[HSE06] Ca2SnCl6 in P-31m: theoretical band gap = 4.47 eV
[HSE06] LiBeP in P4/nmm: theoretical band gap = 1.76 eV
[r²SCAN] Sm2RhGe2 in C2/m (remark: 4f levels left out): theoretical band gap = 0.00 eV
[HSE06] MgAl2Te4 in I-4: theoretical band gap = 3.00 eV
[HSE06] chloroform in Pnma: theoretical band gap = 6.23 eV
[HSE06] La3InO6 in Cmc21: theoretical band gap = 4.28 eV
[G0W0 with spin-orbit coupling] CaLu2Te4 in P2/m: theoretical band gap = 1.47 eV
[HSE06] CuCdAlTe3 in I-42d: theoretical band gap = 1.83 eV
[HSE06] Sb2AsSe2 in C2/m: theoretical band gap = 0.32 eV
[r²SCAN] MgBe2Te3 in Cc: theoretical band gap = 2.47 eV
[r2SCAN+rVV10] ScO(OH) in Pmn21: theoretical band gap = 4.99 eV
[G0W0 with spin-orbit coupling] Ga2GeTe in I-42d: theoretical band gap = 1.01 eV
[HSE06] CaZrGeO5 in P-1: theoretical band gap = 5.63 eV
[HSE06] Ti2Si2O7 in C2/m: theoretical band gap = 3.16 eV
[HSE06] MgZn2O3 in Imm2: theoretical band gap = 3.23 eV [lab value: MgZn2O3 (alloy, P63mc): band gap 3.99 eV (film, optical transmission)]
[G0W0 with spin-orbit coupling] CsTa(PO4)2 in C2/m: theoretical band gap = 6.42 eV
[HSE06] MgGaF5 in C2221: theoretical band gap = 8.34 eV
[r²SCAN] Sr3Cd2Sb4 in C2/m: theoretical band gap = 0.00 eV
[HSE06] cubic germanium telluride in Fm-3m: theoretical band gap = 0.42 eV [lab value: GeTe (distorted rock salt, R3m): band gap 0.6 eV]
[HSE06] Ba2IrO5 in Pnma: theoretical band gap = 1.99 eV
[HSE06] AgCu3Se3 in R-3: theoretical band gap = 0.00 eV
[HSE06] HfZrSeS5 in Pm: theoretical band gap = 1.77 eV
[HSE06] stillwellite-type strontium borophosphate: theoretical band gap = 7.42 eV
[HSE06] SnVO2 in R-3m: theoretical band gap = 0.00 eV
[r2SCAN+U] orthorhombic Ca3Mn2O7 in Cmc21: theoretical band gap = 1.58 eV [lab value: band gap 1.29 eV (polycrystal, 295 K, diffuse reflectance)]
[GW (G0W0@r2SCAN)] Ag2CdSiTe3Se in P1: theoretical band gap = 1.64 eV
[HSE06] PdP2 in C2/c: theoretical band gap = 1.01 eV [lab value: band gap 0.65 eV]
[r2SCANh] Ca2NbO4 in Pbam: theoretical band gap = 1.70 eV
[HSE06] CaPbF6 in Fm-3m: theoretical band gap = 5.99 eV
[HSE06] BaSrSiSe4 in P21/m: theoretical band gap = 3.08 eV
[HSE06] Ba3Fe2O6 in P21/c: theoretical band gap = 4.45 eV
[r2SCAN+rVV10] Ba2S3 in I41md: theoretical band gap = 1.80 eV